{"compound": "BSb (boron antimonide)", "space_group": "F-43m, #216", "method": "PBE", "bulk modulus K [GPa]": 98}
{"compound": "C15 ScAl2", "method": "PBEsol", "bulk modulus K [GPa]": 93}
{"compound": "Sr3Nb2HfO9", "space_group": "P-3m1", "method": "SevenNet-l3i5 (machine-learned potential)", "bulk modulus K [GPa]": 168}
{"compound": "LaScB2Te6", "space_group": "R-3", "method": "MACE-MPA-0 (machine-learned potential)", "remark": "doubtful: it relaxed to a cell whose proportions differ from the given one's by over 8%", "bulk modulus K [GPa]": 24}
{"compound": "GeMgSeTe", "space_group": "P4/mmm", "method": "PET-OMAD-S (machine-learned potential)", "bulk modulus K [GPa]": 58}
{"compound": "LiBiO3 (lithium bismuthate)", "space_group": "R-3c, #167", "method": "MACE-MPA-0+D3(BJ) (machine-learned potential)", "bulk modulus K [GPa]": 114}
{"compound": "LaNbO4", "space_group": "P2/c", "system": "on the lattice of YNbO4", "method": "PBEsol", "bulk modulus K [GPa]": 222, "measured": "LaNbO4 (C2/c): bulk modulus 111 GPa (high-pressure study to 3.3 GPa)"}
{"compound": "R8 elemental silicon", "space_group": "R-3, #148", "method": "MACE-MPA-0 (machine-learned potential)", "remark": "doubtful: this method may have relaxed the cell to another structure than the given one", "bulk modulus K [GPa]": 67, "measured": "bulk modulus 108 GPa (Si-XII (r8), pressure derivative fixed at 5, compression)"}
{"compound": "Co2Pt5RuSi8", "space_group": "Cm, #8", "method": "MACE-MPA-0 (machine-learned potential)", "bulk modulus K [GPa]": 190}
{"compound": "HfZrN2", "space_group": "P4/mmm", "method": "PBE", "bulk modulus K [GPa]": 261}
{"compound": "B2 FeCo", "space_group": "Pm-3m", "method": "PBE", "bulk modulus K [GPa]": 192, "measured": "bulk modulus 188 GPa (300 K)"}
{"compound": "Sn4SeSTe2", "space_group": "P2/m, #10", "method": "PBE", "bulk modulus K [GPa]": 46}